At the MACE-MPA-0 (machine-learned potential) level, RuBaP (P4/nmm) shows a K0 of 35 GPa.
At the DFT-LDA level, rhombohedral Sb₂Te₃ shows a lowest ω_opt(Γ) (< 0 if imaginary) of 52.58 cm-1.
At the optB88-vdW level, cubic NbC (under uniaxial strain of +2.25% in the [111] direction, other dimensions fixed) (remark: without LO-TO splitting) shows a maximum zone-center phonon frequency (no LO-TO splitting) of 485 cm-1. Experimentally, unstrained NbC (Fm-3m) has a zone-centre TO phonon of 17 THz, or 567 cm⁻¹ (zone-centre optical mode, TO and LO not distinguished).
According to r2SCAN meta-GGA, Sn₂Hf (Cmcm) (biaxially strained by -1.5% in the (001) plane) (remark: without LO-TO splitting) has a maximum zone-center phonon frequency (no LO-TO splitting) of 180 cm-1.
According to HSE06+BSE, 4H-SiC (P63mc) (+2.4% uniaxial strain along [11-20], other dimensions held) has an index of refraction n at a wavelength of 589 nm accounting for electron-hole attraction of 2.720. Experimentally, unstrained SiC (4H, P63mc) has a refractive index of 2.712.
At the r2SCAN meta-GGA level, CsZnSb (P63/mmc) shows a formation energy per atom of -0.51 eV/atom.
At the BEEF-vdW level, AcKSeTe (R3m) shows a me* of 0.58 m₀.
At the r2SCAN meta-GGA level, InNbO4 (Cmcm) shows a volume per atom of 14.8 Å3/atom. Experimentally, InNbO4 (P2/c) has a volume of 11.96 Å³/atom (diffraction).
At the r²SCAN+D3(BJ) level, Mg2ScNbO6 (C2/m) (remark: doubtful: it includes the strain energy of another functional's geometry) shows a formation energy per atom of -3.12 eV/atom.
At the DFT (PBEsol) level, ScCsO₂ (R-3m) shows a formation energy per atom of -2.67 eV/atom.
At the DFT-LDA level, Sn₂MnTiO₈ (Immm) shows a computed energy band gap of 0.31 eV.
At the HLE16 level, Zn₄MgTe₅ (I-4) shows a computed energy band gap of 2.32 eV.
According to HSE06 hybrid DFT, Ta₃C₂ (R-3c) has a lowest ω_opt(Γ) (< 0 if imaginary) of 111.7 cm-1.
According to optB88-vdW, Zn₂SrCs₂Se₂S₂ (C2/m) has a formation energy per atom of -1.37 eV/atom.
At the PET-OMat-S (machine-learned potential) level, Ac4Se3SBr4 (I-42m) shows a K0 of 42 GPa.
According to PBEsol+DMFT, Al₃NiY₃Ge₂ (P-62m) has a largest long-lived d-shell local moment in the paramagnetic state of 0.076 Bohr magnetons, a max. d-shell μ_inst of 1.008 Bohr magnetons and a quasiparticle mass enhancement 1/Z of 1.068.
According to SevenNet-0+D3(BJ) (machine-learned potential), ZrCaO₃ (R3c) has a formation energy per atom of -3.36 eV/atom. Experiment gives ZrCaO3 (Pnma) a formation enthalpy of -1765.2 kJ/mol (298 K).
According to DFT-LDA, Ga₆Sr₅Ba (Cm) has a computed energy band gap of 0.00 eV.
According to DD-r²SCANH, AlIn₃S₆ (Cm) has a computed energy band gap of 1.88 eV.
According to PET-OMAD-S (machine-learned potential), Sc₄SiSe₃ (I4/mmm) (uniaxial strain ∥ [100]: +1%) has a volume per atom of 19.9 Å3/atom.
According to r2SCAN meta-GGA, MgSr2Zn (Fm-3m) (on the lattice of MgLa2Zn) has a total EPC strength λ of 0.374 and a 300 K electron mean free path of 6.059 nm.
According to MACE-MPA-0 (machine-learned potential), B₄Al₃Sb₄As₃ (R3m) has a volume per atom of 20.6 Å3/atom.
According to PET-OMAD-S (machine-learned potential), ZnLiRbF₆ (P312) (uniaxial strain ∥ [0001]: +1.5%) has a volume per atom of 15.7 Å3/atom.
According to HSE06 hybrid DFT, Ga₂InSbN₄ (R3m) has a volume per atom of 13.8 Å3/atom.